1. CdInGaTe4 [P222]: r²SCAN calculated band-gap energy 1.00 eV
2. pyrite-type ZnSe2: r2SCAN+D3(BJ) calculated band-gap energy 1.11 eV
3. CoPt2Ni [P3m1]: PBEsol volume per atom 13.1 A^3/atom
4. SrCaVO4 [I4mm]: CHGNet 0.3.0 (machine-learned potential) stiffness matrix element C44 40.41 GPa, Poisson's ratio (Voigt–Reuss–Hill average) 0.346, polycrystalline longitudinal sound velocity 5.971 km s⁻¹, vt (polycrystal) 2.898 km s⁻¹, Debye characteristic temperature from elastic data 411.3 K
5. TiNi5 [F-43m]: EAM (force field) bulk modulus K 134 GPa
6. CaTi2O5 [Pmmn], at 10 GPa: PBE+rVV10L calculated band-gap energy 2.51 eV
7. MgAl2HfO6 [P4/mmm]: HSE06@PBE calculated band-gap energy 3.75 eV
8. AuCu3Sn4 [Pmma]: PBEsol volume per atom 19.5 A^3/atom
9. MnPd6Ni5 [P4/mmm]: PET-OMat-S (machine-learned potential) volume per atom 13.2 A^3/atom
10. Li3VO4 [Pmn2_1]: PBEsol a-axis length 6.295 Å, lattice constant b 5.423 Å, lattice parameter c 4.922 Å, mass density 2.683 g/cm^3, average nearest-neighbor distance 1.805 Å, minimum distance from V to its nearest neighbors 1.713 Å [observed: a = 6.326, b = 5.446, c = 4.947 Å (diffraction, on the paper's own axes)]
11. SrIr2 [Fd-3m], -1.2% uniaxial strain along [111]: PBE a-axis length 7.741 Å, mass density 13.52 g/cm^3, average nearest-neighbor distance 2.877 Å, minimum distance from Sr to its nearest neighbors 3.187 Å, maximum first-shell bond length around strontium 3.364 Å, ⟨ε⊥⟩ 0.394 % [observed: unstrained SrIr2 (C15, Fd-3m): a = 7.7 Å]
12. HgZn3S2Te2 [P3m1], -1.5% (0001) biaxial strain, out-of-plane dimension fixed: PBEsol total energy per atom referenced to zero strain 4.710 meV per atom, average of the two in-plane principal stresses (tension taken as positive) -1.933 GPa
13. In3PAs2 [Pmm2], +2% biaxial strain in the (001) plane: r²SCAN maximum first-shell bond length around phosphorus 2.598 Å, strain component in the direction normal to (001) -2.225 %
14. Si [C2/m], ε_[100] = +1.2%, uniaxial: GFN1-xTB (tight binding) volume per atom 23.0 A^3/atom [observed: unstrained Si (Fd-3m): volume = 20.02 Å³/atom (diffraction)]
15. Be4Se3S [P-43m], (111) plane strained biaxially by -2%: PBE wavenumber of the lowest-lying optical phonon at the Brillouin zone centre (negative if imaginary) 141.8 cm⁻¹, average ε∞ 5.887
16. NbMoO5 [Amm2]: PBEsol a-axis length 3.796 Å, lattice constant b 3.830 Å, lattice parameter c 12.87 Å, mass density 4.772 g/cm^3, average nearest-neighbor distance 1.896 Å, minimum distance from Mo to its nearest neighbors 1.898 Å
17. hexagonal diamond Sn: GFN1-xTB (tight binding) volume per atom 34.5 A^3/atom [observed: Sn (I41/amd): volume = 27.05 Å³/atom (diffraction)]
18. SiO2 [P3_221], at 9 GPa: LDA calculated direct gap Eg,dir 6.184 eV [observed: SiO2 (P42/mnm) at ambient pressure: optical gap = 8.75 eV (single crystal, 290 K, optical absorption threshold)]
19. YScB2O6 [R-3], +3% (0001) biaxial strain, out-of-plane dimension fixed: PET-OMat-S (machine-learned potential) total energy per atom referenced to zero strain 23.20 meV per atom, average of the two in-plane principal stresses (tension taken as positive) 10.40 GPa
20. HfGeO4 [P-4m2]: revPBE (remark: doubtful: it includes the strain energy of another functional's geometry) E_form -2.13 eV per atom
21. Sb2Te3 [R-3m], ε_[11-20] = +0.75%, uniaxial: LDA total energy per atom referenced to zero strain 0.303 meV per atom, stress along the uniaxial loading direction (positive for tension) 0.415 GPa
22. IrRh2Sn [I4/mmm], ε_[001] = +3.6%, uniaxial: PBEsol DOS within ~0.2 eV of EF 1.194 states/eV per atom, mean Fermi velocity ⟨vF⟩ 2.227 10⁵ m/s, total energy per atom referenced to zero strain 13.73 meV per atom, stress along the uniaxial loading direction (positive for tension) 8.313 GPa
23. SI [Aea2], cell parameters taken from SBr: HSE06@PBE calculated direct gap Eg,dir 2.206 eV
24. AgNO3 [R-3c], cell parameters taken from NaNO3: PBEsol wavenumber of the lowest-lying optical phonon at the Brillouin zone centre (negative if imaginary) -34.62 cm⁻¹, average ε∞ 4.336, long-wavelength index of refraction (isotropic average) 2.082 [observed: unstrained AgNO3 (Pbca): refractive index = 1.729 (at 589 nm)]